DFT results

Q: What does r²SCAN+D3(BJ)-ATM give for Al$_4$O$_7$V (Cmcm)?
A: The maximum spin magnetic moment on a single atom is 2.417 μ_B.

Task: estimate the evGW@r²SCAN result for V$_{Cl}^{×}$ in CaCl$_2$I$_2$Rb$_2$ (I4/mmm) (35 atoms per supercell).
Answer: computed largest spacing between adjacent energy levels near the Fermi level 3.499 eV and computed energy gap between occupied and unoccupied states 3.092 eV

Task: estimate the SG4 result for V$_{Hf}^{×}$ (site 2 of 2) in ordered Hf$_{0.6}$Zr$_{0.4}$C (I4/mmm) (50 atoms per supercell).
Answer: DOS within ~0.4 eV of E$_F$ 0.240 states/eV per atom

Q: What does HISS+SOC give for V$_{S}^{×}$ (site 3 of 4) in MoNb$_2$S$_8$Ta (Pmm2) (24 atoms per supercell) (remark: doubtful: the average over energy may be far from the value at the Fermi level itself, and can even change the other way)?
A: The DOS within ~0.4 eV of E$_F$ is 0.302 states/eV per atom.

Experiment gives CoTi (Pm-3m) a formation enthalpy of -82.6 kJ/mol (298 K, direct synthesis calorimetry).
Q: What does SOGGA give for CoTi (Pnma) (remark: doubtful: it includes the strain energy of another functional's geometry)?
A: The E$_{form}$ is -0.4 eV per atom.

Task: estimate the PBEsol result for the (11-20) surface of GaAl2BP4 (P3m1) (5.5 Å film).
Answer: ionization potential (IP) 5.1 eV

Task: estimate the HSE06 result for the (0001) surface of MgNi2Cu3 (R-3m) (12.5 Å film) (remark: doubtful).
Answer: DOS within ~0.2 eV of E$_F$ 0.470 states/eV per atom

Task: estimate the r²SCAN+rVV10 result for Bi$_{Sb}$ in AgCu$_2$SbSe$_4$ (I$\bar{4}$2m) (substituted fraction x = 1/4).
Answer: DOS within ~0.4 eV of E$_F$ 0.343 states/eV per atom

Task: estimate the r2SCAN result for H$_{i}^{×}$ in ordered ZnS$_{0.5}$Te$_{0.5}$ (Cm) (vs. pure elements, 36 atoms/cell) (remark: doubtful: it includes the strain energy of another functional's geometry).
Answer: E$_f$ 1.8 eV

Q: What does PET-MAD-S 1.6 (machine-learned potential) give for ClFr$_2$H (R$\bar{3}$m)?
A: The G$_{Hill}$ is 6.50 GPa, the polycrystalline Young's modulus (Hill) is 16.51 GPa, the C11 is 20.62 GPa, the C12 is 7.65 GPa, the C13 is 7.22 GPa and the C33 is 22.90 GPa.

Task: estimate the SevenNet-0 (machine-learned potential) result for V$_{Sc}^{×}$ in InO$_3$Sc (R3m) (vs. pure elements, 35 atoms/cell).
Answer: E$_f$ 13.2 eV

Q: What does r2SCAN give for the (11$\bar{2}$0) Pb$_2$SSnTe$_2$ surface (P$\bar{3}$m1) (4.4 Å thin film)?
A: The specific surface energy is 0.2 J m-2.

Task: estimate the MACE-MPA-0 (machine-learned potential) result for HfCo2Ga (P63/mmc).
Answer: C44 65.53 GPa and Hill-averaged Poisson ratio 0.337

Q: What does r2SCAN give for the (100) C$_5$Hf$_4$Nb surface (I4/m) (3.6 Å thin film)?
A: The avg. NN distance r$_{NN}$ is 2.152 Å, the slab thickness d between the centres of the outermost atoms is 3.160 Å and the minimum atomic pair distance r$_{min}$ is 2.132 Å.

Task: estimate the PBEsol result for Ba$_2$CaCdSe$_8$Ti$_2$ (Pm) (remark: doubtful: the cell and its end members may not have kept one structure).
Answer: formation energy referenced to the P21/m phases of BaCdTiSe$_4$ and BaCaTiSe$_4$ 19.48 meV atom⁻¹

Q: What does r²SCAN+rVV10 give for Cu$_{S}^{×}$ in Cs$_2$Cu$_2$SSe (Amm2) (vs. pure elements, 36 atoms/cell)?
A: The E$_f$ is 5.1 eV.

Q: What does optB88-vdW give for Au$_{Se}$ (site 1 of 2) in ε-indium monoselenide (P$\bar{6}$m2) (substituted fraction x = 1/16) (remark: doubtful)?
A: The total spin magnetic moment of the cell is 0.946 μ_B.

Task: estimate the MACE-MPA-0 (machine-learned potential) result for BaNiSb (P213).
Answer: G$_{Hill}$ 14.88 GPa, polycrystalline Young's modulus (Hill) 40.45 GPa, C11 64.97 GPa, C12 39.46 GPa, C44 16.49 GPa and Hill-averaged Poisson ratio 0.359

Task: estimate the PET-OMat-S (machine-learned potential) result for FeNi2 (P-62m).
Answer: E$_{form}$ 0.0 eV per atom

Q: What does SevenNet-l3i5 (machine-learned potential) give for the (110) NiSc$_3$Zn$_2$ surface (P4/mmm) (6.8 Å thin film)?
A: The specific surface energy is 0.9 J m-2.

Q: What does r2SCAN give for Te substituting for Cl in Cs2NaVCl6 (Fm-3m) (16.7% Te)?
A: The unit-cell edge length a is 10.60 Å, the mean nearest-neighbor distance d$_{NN}$ of the dopant site is 2.484 Å and the change in cell volume per atom is 7.726 %.

Task: estimate the PBEsol+DMFT result for Ge$_2$MnNaO$_6$ (C2/c).
Answer: largest long-lived d-shell local moment in the paramagnetic state 3.908 μ_B and instantaneous d-shell moment (maximum over sites) 3.982 μ_B

Task: estimate the r2SCAN result for a neutral Ni vacancy (12-fold site) in Ni6BSi2 (P31m) (27-atom cell) (remark: doubtful: the result may have an error that comes from the set-up or the analysis).
Answer: average displacement of first-nearest-neighbor atoms away from the defect site -0.088 Å

Q: What does LAK give for a neutral Al-on-Sb antisite in InAlPSb (P3m1) (36-atom cell, from the pure elements) (remark: doubtful: it includes the strain energy of another functional's geometry)?
A: The E$_f$ is 0.9 eV.

Task: estimate the r2SCAN result for Cs2AuH5 (I4mm).
Answer: effective mass of electrons 0.78 m_e

Task: estimate the GAM result for Ni substituting for Co in CaCoGa4 (P21/m) (1 in 4) (remark: doubtful: it includes the strain energy of another functional's geometry).
Answer: ΔE$_{sub}$ -0.7 eV

Task: estimate the HSE06 result for Au$_3$GaLa$_2$Zn$_4$ (P$\bar{4}$m2).
Answer: DOS within ~0.4 eV of E$_F$ 0.514 states/eV per atom

Q: What does PBEsol give for FeNiPt$_2$ (I$\bar{4}$m2)?
A: The DOS within ~0.2 eV of E$_F$ is 1.034 states/eV per atom, the Fermi-surface average of v$_F$ is 2.482 10⁵ m/s, the DOS spin polarization near E$_F$ is -46.48 %, the G$_{Hill}$ is 87.06 GPa, the polycrystalline Young's modulus (Hill) is 233.2 GPa and the C11 is 304.7 GPa.

Task: estimate the HSE12s result for the (001) surface of NiCu3 (Pmmn) (4.3 Å film).
Answer: work function φ 4.6 eV

Task: estimate the LDA result for V$_{In}^{×}$ (site 2 of 6) in As$_4$In$_6$PSb (P3m1) (vs. pure elements, 36 atoms/cell) (remark: doubtful: it includes the strain energy of another functional's geometry).
Answer: E$_f$ 4.1 eV

Q: What does SevenNet-0 (machine-learned potential) give for a neutral Zn vacancy in Hf5Zn (P4/mmm) (24-atom cell, Zn-rich)?
A: The E$_f$ is 1.4 eV.

Task: estimate the AM05 result for the (001) C$_2$NTi$_8$ surface (C2/m) (4.5 Å thin film).
Answer: DOS within ~0.2 eV of E$_F$ 1.393 states/eV per atom